With DFT-PBEsol, we obtain for Ir3Ag (Cmmm, orthorhombic) (in the unit cell of Pt3Ag) an electronic DOS in a window of about ±0.2 eV centered on the Fermi energy of 1.648 states/eV per atom and a Fermi velocity averaged over the Fermi surface of 3.055 10⁵ m/s.

Calculations on LuTi2S4I (P4/mmm, tetragonal) with DFT-PBEsol yield an average volume per atom of 24.3 Å³ per atom.

Calculations on HfZrN2 (R-3m, rhombohedral) with DFT-PBEsol yield a ρ of 10.66 g/cc and a mean nearest-neighbour distance of 2.248 Å.

Calculations on TiSi (Cmmm, orthorhombic) ((001) plane strained biaxially by +1.5%) with DFT-PBE yield a lowest ω_opt(Γ) (< 0 if imaginary) of 126.6 cm^-1.

With PBE0, we obtain for In2GaP3 (Cm, monoclinic) (chemically ordered, Cm) a calculated VBM–CBM gap of 2.40 eV.

Calculations on TaTi3Si3Ge (Pmm2, orthorhombic) ((001) biaxial strain, ε∥ = +2.4%, ε⊥ = 0) with DFT-PBEsol yield an electronic DOS in a window of about ±0.2 eV centered on the Fermi energy of 0.631 states/eV per atom and an average of the two in-plane principal stresses (tension taken as positive) of 6.355 GPa.

As measured, Mo2S3Se (alloy, P63/mmc) has an optical gap of 1.79 eV (1 layer, photoluminescence). Calculations on Mo2S3Se (P-3m1, trigonal) (+4.5% shear, axes [1-100] and [11-20]) with DFT (LDA) yield a calculated VBM–CBM gap of 0.47 eV.

With RPBE, we obtain for CdSbSnCl (Pmmn, orthorhombic) (remark: doubtful: it includes the strain energy of another functional's geometry) a formation energy from the elements of -0.24 eV/atom.

Calculations on NaP2BiSe6 (P21) (+1% biaxial strain in the (001) plane, other dimensions held) with HSE06@PBE yield a calculated VBM–CBM gap of 2.47 eV.

Experimentally, Si (Fd-3m) has a shear modulus of 63.7 GPa (300 K, sqrt(C44(C11-C12)/2) from single-crystal constants), a Poisson's ratio of 0.22 (298 K), a microindentation hardness of 11.27 GPa and a longitudinal speed of sound of 8430 m/s. Experimentally, Si (diamond cubic, Fd-3m) has a Young's modulus of 179 GPa (298 K). Calculations on Si (Ia-3) with PET-OMat-S (machine-learned potential) yield a polycrystalline shear modulus in the Voigt-Reuss-Hill approximation of 50.93 GPa, a modulus of elasticity (Hill average) of 126.7 GPa, a relative energy vs. the Cmcm polymorph of 65.30 meV per atom, a VRH Poisson's ratio of 0.244, a Vickers hardness (empirical model) of 7.690 GPa and a longitudinal wave velocity of the polycrystalline aggregate of 7.705 km s⁻¹.

Calculations on SiGe (Imm2, orthorhombic) with DFT (LDA) yield a formation energy from the elements of 0.02 eV/atom.

Measurements on CdSe (hexagonal, P63mc) find a band gap of 1.75 eV. Calculations on CdSe (P3_121, trigonal) with HSEsol yield a calculated VBM–CBM gap of 1.02 eV.

With DFT-r2SCAN, we obtain for MoTiS4 (Cmmm, orthorhombic) an electronic DOS in a window of about ±0.2 eV centered on the Fermi energy of 0.700 states/eV per atom.

With PBEsol0, we obtain for HfSnGe2O8 (Cm, monoclinic) (in the unit cell of HfTiGe2O8) a calculated VBM–CBM gap of 4.94 eV.

Calculations on Pb3ZrTi2O9 (Pmm2, orthorhombic) with DFT-r2SCAN yield a calculated VBM–CBM gap of 2.46 eV.

Calculations on MgSnS3 (P1, triclinic) with DFT (LDA) (remark: doubtful: it includes the strain energy of another functional's geometry) yield a formation energy from the elements of -0.81 eV/atom.

With DFT-r2SCAN, we obtain for Au5Ag (P2/m, monoclinic) ((001) plane strained biaxially by +2.4%) an electronic DOS in a window of about ±0.2 eV centered on the Fermi energy of 0.244 states/eV per atom.

With DFT (LDA), we obtain for MoAsF (R3m) (+1.5% uniaxial strain along [1-100]) (remark: doubtful) a hole eff. mass (directional harmonic avg.) of 1.635 m0.

When Ni6MnO8 (Fm-3m) is measured, the volume is 9.60 Å³/atom (diffraction). Calculations on Ni6MnO8 (R-3m) with DFT-PBE yield an average volume per atom of 9.6 Å³ per atom.

Experimentally, Fe2B (I4/mcm) has a density of 7.3 g/cm³ (298 K) and a = 5.08, c = 4.25 Å (tetragonal). With DFT-PBEsol, we obtain for Fe2B (I4/mcm, tetragonal) a ρ of 7.866 g/cc, a mean nearest-neighbour distance of 2.115 Å, a lattice parameter along the a axis of 4.987 Å, a unit cell dimension c of 4.159 Å and an average of the 15 shortest interatomic distances from the Fe site of 2.454 Å.

With rVV10, we obtain for CdZnCl4 (P2/m, monoclinic) an average volume per atom of 23.4 Å³ per atom.

Calculations on RuCo2NiSi8 (R3m, rhombohedral) ((10-10) biaxial strain, ε∥ = +2%, ε⊥ = 0) with LAK yield an electronic DOS in a window of about ±0.4 eV centered on the Fermi energy of 0.313 states/eV per atom.

Calculations on α-V2O5 (Pmmn) with DFT-PBE yield an average electron effective mass of 3.07 m0.

With revPBE, we obtain for ZrGeO4 (P-4m2, tetragonal) an average electron effective mass of 0.26 m0.